First-principles data

Q: What does r2SCAN give for SrPdP in I41md, No. 109?
A: The volume per atom is 21.7 Å^3/atom.

Task: estimate the SevenNet-0 (machine-learned potential) result for Si6CSn2Ge3 in C2, No. 5.
Answer: volume per atom 20.9 Å^3/atom

Q: What does SevenNet-l3i5 (machine-learned potential) give for ZnO in I4/m?
A: The volume per atom is 14.7 Å^3/atom.
When ZnO (P63mc) is measured, the volume is 11.90 Å³/atom (293 K, diffraction).

Q: What does PET-OMat-S+D3(BJ) (machine-learned potential) give for IrSbP in P21/c, No. 14?
A: The volume per atom is 18.4 Å^3/atom.